DFT results

HSE06@PBE gives Mg₂ZnO₃ (Pmmm, #47) (at 3 GPa) a calculated direct gap Eg,dir of 4.658 eV.

PBE0 predicts that Na₄TeO₅ (P1̄, #2) has a calculated direct gap Eg,dir of 4.654 eV.

HSE06 predicts that Ag₄NBr (P4̄3m, #215) has a calculated direct gap Eg,dir of 1.235 eV.

PBEsol gives Ge5Si7 (Cm) (+0.5% biaxial strain in the (001) plane) a calculated direct gap Eg,dir of 0.555 eV.

r2SCAN0 gives ZrTiO4 (P-4m2) (at 2.5 GPa) a calculated direct gap Eg,dir of 5.051 eV. Experimentally, ZrTiO4 (alloy, Pbcn) at ambient pressure has a band gap of 3.65 eV (diffuse reflectance at room temperature).

GW (G₀W₀@LDA) gives cubic ZrO2 (Fm-3m) a calculated direct gap Eg,dir of 5.309 eV. In experiments on ZrO2 (monoclinic, P21/c), the smallest direct gap is 5.3 eV (electron energy loss spectroscopy).

PBE0 predicts that Pb2HfTiO6 (P4/mmm) (at 10 GPa) has a calculated direct gap Eg,dir of 3.505 eV.

HSEsol gives CdSnO2 (P4/nmm) (at 0.5 GPa) a calculated direct gap Eg,dir of 1.916 eV.

PBE0 gives elpasolite Cs₂NaInF₆ a calculated direct gap Eg,dir of 8.653 eV.

HSE06@PBE gives InGaN₂ (P4̄m2, #115) (-2% uniaxial strain along [100]) a calculated direct gap Eg,dir of 1.100 eV. Experimentally, In0.5Ga0.5N (alloy, wurtzite, P63mc) has a band gap of 1.75 eV (film, 295 K, optical absorption).

HSE06@PBE predicts that beta-sodium disulfide has a calculated direct gap Eg,dir of 2.362 eV.

PBE gives Ga₄PAs₃ (R3m, #160) a calculated direct gap Eg,dir of 0.415 eV. Experiment gives Ga4PAs3 (alloy, F-43m) a band gap of 1.72 eV (film, photoluminescence).